Calculated properties

crystal  space group  system  method  remark  result  measured
C2CuGaMn4  P-6m2, no. 187  -  r2SCAN  -  mean density of states in a window of roughly ±0.2 eV centred on E_F 0.314 states/eV per atom; spin polarization ratio near the Fermi energy -44.47 %; maximum local spin moment 2.905 μB  -
TaW7  C2/m, no. 12  under uniaxial strain of -0.8% in the [100] direction  HSE06  -  mean density of states in a window of roughly ±0.2 eV centred on E_F 0.267 states/eV per atom; strain energy per atom 1.095 meV per atom; uniaxial tensile stress (negative in compression) -3.057 GPa  -
NbCo4Pt  F-43m  +3% biaxial strain in the (001) plane  HSE06  -  mean density of states in a window of roughly ±0.2 eV centred on E_F 0.354 states/eV per atom; spin polarization ratio near the Fermi energy -61.02 %; maximum local spin moment 2.120 μB  -
Co4GaNi3  I4/mmm, no. 139  -  r2SCAN  -  mean density of states in a window of roughly ±0.2 eV centred on E_F 0.814 states/eV per atom; spin polarization ratio near the Fermi energy -64.39 %; maximum local spin moment 1.833 μB  -
Co2Cu3Pt2  I4mm, no. 107  -  HSE06  -  mean density of states in a window of roughly ±0.2 eV centred on E_F 0.289 states/eV per atom; spin polarization ratio near the Fermi energy -18.68 %; maximum local spin moment 2.409 μB  -
CoCuP2Y  I-4m2, no. 119  -  LDA  -  mean density of states in a window of roughly ±0.2 eV centred on E_F 0.311 states/eV per atom  -
Ir7Sn  Fm-3m  -  vdW-DF-cx  -  mean density of states in a window of roughly ±0.2 eV centred on E_F 0.830 states/eV per atom  -
bcc elemental tantalum  -  sheared by +2.25% between the [001] and [110] axes  BEEF-vdW  -  mean density of states in a window of roughly ±0.2 eV centred on E_F 1.397 states/eV per atom; avg. Fermi velocity v_F 5.685 10⁵ m/s; strain energy per atom 2.039 meV per atom; τ 1.667 GPa  -
TiSe  P-6m2  on the lattice of ZrSe  LDA  -  mean density of states in a window of roughly ±0.2 eV centred on E_F 0.298 states/eV per atom; avg. Fermi velocity v_F 1.907 10⁵ m/s  -
PPbZr2  P63/mmc, no. 194  ε_biax = -1% in the (10-10) plane  PBEsol  doubtful: the average over energy may be far from the value at the Fermi level itself, and can even change the other way  mean density of states in a window of roughly ±0.2 eV centred on E_F 0.690 states/eV per atom  -
PdPb3P4  I-42m  -  r2SCAN  -  mean density of states in a window of roughly ±0.2 eV centred on E_F 0.233 states/eV per atom  -
Ag3Ca4Ge  R-3m, no. 166  -  r2SCAN  -  mean density of states in a window of roughly ±0.2 eV centred on E_F 0.417 states/eV per atom  -
PtSn4  Ccce, no. 68  under uniaxial strain of -0.5% in the [100] direction  r2SCAN  -  mean density of states in a window of roughly ±0.2 eV centred on E_F 0.288 states/eV per atom; strain energy per atom 0.225 meV per atom; uniaxial tensile stress (negative in compression) -0.590 GPa  -
Ag7Al  Fmmm  +4.5% shear strain between [010] and [100]  SG4  -  mean density of states in a window of roughly ±0.2 eV centred on E_F 0.287 states/eV per atom  -
AlMn2Pt  P4/mmm, no. 123  -  WC  not the ground state  mean density of states in a window of roughly ±0.2 eV centred on E_F 0.971 states/eV per atom; avg. Fermi velocity v_F 2.512 10⁵ m/s; spin polarization ratio near the Fermi energy -32.27 %; maximum local spin moment 3.219 μB  -
Ca5Cd4Sn  P4/mmm, no. 123  at the lattice parameters of Ca5In4Sn  r²SCAN+SOC  -  mean density of states in a window of roughly ±0.2 eV centred on E_F 0.585 states/eV per atom  -
La4AsS3  R-3m  -  PBEsol  doubtful: differences from other cells or methods may come from unequal k-meshes, smearings or other settings  mean density of states in a window of roughly ±0.2 eV centred on E_F 0.451 states/eV per atom  -
BiHfSc  P4/nmm, no. 129  -  revTPSS  -  mean density of states in a window of roughly ±0.2 eV centred on E_F 0.830 states/eV per atom  -
diiron trisulfide  R-3, no. 148  -  LDA  -  mean density of states in a window of roughly ±0.2 eV centred on E_F 1.071 states/eV per atom; spin polarization ratio near the Fermi energy -7.68 %; maximum local spin moment 0.465 μB  -
vanadium diboride  R-3m, no. 166  at the lattice parameters of CrB2  optB88-vdW  -  mean density of states in a window of roughly ±0.2 eV centred on E_F 0.172 states/eV per atom  -
Sr2BiI  P4/mmm  on the lattice of Ca2BiI  HSE06  -  mean density of states in a window of roughly ±0.2 eV centred on E_F 0.068 states/eV per atom  -
L10 CoPt  P4/mmm, no. 123  sheared by +3.38% between the [100] and [001] axes  rSCAN  -  mean density of states in a window of roughly ±0.2 eV centred on E_F 0.786 states/eV per atom; avg. Fermi velocity v_F 4.400 10⁵ m/s; spin polarization ratio near the Fermi energy -65.52 %; maximum local spin moment 2.232 μB  CoPt (P4/mmm): ordered moment 1.7 μB (for Co, on a powder)
AsAu3Se4  P-43m, no. 215  -  MS2  -  mean density of states in a window of roughly ±0.2 eV centred on E_F 0.538 states/eV per atom  -
Mo2Nb4Ta3  P-3m1, no. 164  under 2 GPa pressure  r2SCAN  doubtful  mean density of states in a window of roughly ±0.2 eV centred on E_F 0.971 states/eV per atom  -
Co2LaZn2  I4/mmm, no. 139  at the lattice parameters of LaPt2Zn2  LDA  -  mean density of states in a window of roughly ±0.2 eV centred on E_F 1.314 states/eV per atom; spin polarization ratio near the Fermi energy -55.62 %; maximum local spin moment 1.002 μB  -
Co3Ni2PdPt2  Pmmm, no. 47  -  MS1  -  mean density of states in a window of roughly ±0.2 eV centred on E_F 0.671 states/eV per atom; spin polarization ratio near the Fermi energy -45.21 %; maximum local spin moment 2.083 μB  -
Al5Co4Mo  P4/mmm, no. 123  ε_biax = -2% in the (100) plane  WC  doubtful: the average over energy may be far from the value at the Fermi level itself, and can even change the other way  mean density of states in a window of roughly ±0.2 eV centred on E_F 0.608 states/eV per atom  -
YMnNiGe2  I-4m2  -  PBEsol  -  mean density of states in a window of roughly ±0.2 eV centred on E_F 0.832 states/eV per atom; spin polarization ratio near the Fermi energy -3.23 %; maximum local spin moment 2.776 μB  -
Ru4Ti5W  P4/mmm, no. 123  -  PBEsol  -  mean density of states in a window of roughly ±0.2 eV centred on E_F 0.466 states/eV per atom  -
CdHfMg2  P4/mmm, no. 123  at the lattice parameters of TiCdMg2  HSE06  -  mean density of states in a window of roughly ±0.2 eV centred on E_F 0.444 states/eV per atom; avg. Fermi velocity v_F 6.173 10⁵ m/s; G_H 26.72 GPa; Hill-averaged Young's modulus 72.91 GPa; C11 110.9 GPa; C12 110.5 GPa  -
AlInZnZr  Pmmm, no. 47  -  r2SCAN  -  mean density of states in a window of roughly ±0.2 eV centred on E_F 0.240 states/eV per atom; avg. Fermi velocity v_F 8.577 10⁵ m/s; G_H 68.94 GPa; Hill-averaged Young's modulus 169.5 GPa; ν (Hill average) 0.229; longitudinal sound velocity v_l (polycrystalline) 5.383 km s⁻¹  -
SrLa2TaO6  R-3  -  PBEsol  -  mean density of states in a window of roughly ±0.2 eV centred on E_F 0.473 states/eV per atom  -